SCAN+rVV10 gives cubic LiCa$_{4}$Ga$_{3}$N$_{6}$ (Im-3m) a volume of 15.9 Å³ per atom.
Experiment gives NaBr (Fm-3m) a volume of 26.64 Å³/atom (diffraction). DFT (LDA) predicts that rock-salt NaBr (Fm-3m) has a volume of 24.3 Å³ per atom.
DFT-r2SCAN gives orthorhombic Al$_{2}$BAs$_{3}$ (Imm2) (-0.5% (100) biaxial strain) a volume of 19.5 Å³ per atom.
Experiment gives unstrained TiPt (Pm-3m) a volume of 16.26 Å³/atom (diffraction). DFT-HSE06 gives B19 TiPt (Pmma) (+1.5% strain applied along the [001] axis) a volume of 15.4 Å³ per atom.
Experiment gives unstrained AgAlSe2 (I-42d) a volume of 23.83 Å³/atom (diffraction). PBEsol+D3(BJ) predicts that tetragonal silver aluminium selenide (AgAlSe$_{2}$) (P-4m2) (+0.75% (001) biaxial strain) has a volume of 23.5 Å³ per atom.
DFT-r2SCAN gives orthorhombic Ca$_{2}$AgPtIn$_{4}$ (Amm2) a volume of 23.3 Å³ per atom.
When Sc2Co (I4/mcm) is measured, the volume is 19.04 Å³/atom (diffraction). DFT-HSE06 gives tetragonal Sc$_{2}$Co (I4/mcm) a volume of 18.5 Å³ per atom.
mBEEF gives MoCo (Pmma) a volume of 12.4 Å³ per atom.
r²SCAN+rVV10 predicts that tetragonal V$_{2}$Cr$_{3}$ (I4/mmm) (-1% (110) biaxial strain) has a volume of 11.8 Å³ per atom.
DFT-HSE06 gives rhombohedral SnZrCl$_{6}$ (R-3) a volume of 29.3 Å³ per atom.
SevenNet-0 (machine-learned potential) predicts that HfGeSe4 (I41/a) (+2.4% uniaxial strain along [100]) has a volume of 23.3 Å³ per atom.
DFT-PBEsol predicts that trigonal ScYAlN$_{3}$ (P-3m1) has a volume of 11.2 Å³ per atom.
Experimentally, unstrained Li2O (Fm-3m) has a volume of 8.22 Å³/atom (diffraction). DFT-r2SCAN predicts that cubic lithium oxide (Li$_{2}$O) (Fm-3m) (-3% (110) biaxial strain) has a volume of 7.6 Å³ per atom.
Stillinger-Weber (force field) predicts that rhombohedral ordered CdSe$_{0.75}$Te$_{0.25}$ (R3m) has a volume of 29.2 Å³ per atom.
Experimentally, unstrained BaMnGe (P4/nmm) has a volume of 26.93 Å³/atom (diffraction). DFT-r2SCAN predicts that tetragonal BaMnGe (P4/nmm) (-3% (100) biaxial strain) (remark: doubtful: this method may have relaxed the cell to another structure than the given one) has a volume of 30.3 Å³ per atom.
DFT-PBEsol gives cubic KNa$_{2}$P (Fm-3m) a volume of 23.0 Å³ per atom.
SG4 predicts that tetragonal CdIn$_{2}$SiAs$_{4}$ (I-42m) has a volume of 25.8 Å³ per atom.
Experimentally, Ba2SiO4 (Pnma) has a volume of 15.84 Å³/atom (diffraction). DFT-PBEsol gives orthorhombic barium orthosilicate (Ba$_{2}$SiO$_{4}$) (Fddd) a volume of 17.1 Å³ per atom.
PET-OMAD-S (machine-learned potential) predicts that monoclinic Cs$_{3}$K$_{3}$BrCl$_{2}$I$_{3}$ (Cm) has a volume of 42.5 Å³ per atom.
Measurements on Mg2Ni (P6222) find a volume of 17.25 Å³/atom (diffraction). TPSS gives tetragonal Mg$_{2}$Ni (I4/mcm) a volume of 16.9 Å³ per atom.
DFT-r2SCAN gives orthorhombic Mg$_{2}$PdO$_{4}$ (Cmmm) a volume of 10.8 Å³ per atom.
PET-MAD-S 1.6 (machine-learned potential) gives orthorhombic RaAlInTe$_{4}$ (I222) (-1.2% strain applied along the [100] axis) a volume of 39.1 Å³ per atom.
When Pb2O3 (P21/c) is measured, the volume is 15.28 Å³/atom (diffraction). DFT-PBEsol gives monoclinic lead sesquioxide (Pb$_{2}$O$_{3}$) (P2$_{1}$/c) a volume of 15.4 Å³ per atom.
DFT-HSE06 gives orthorhombic ScCdGaAl (Pmmm) a volume of 18.6 Å³ per atom.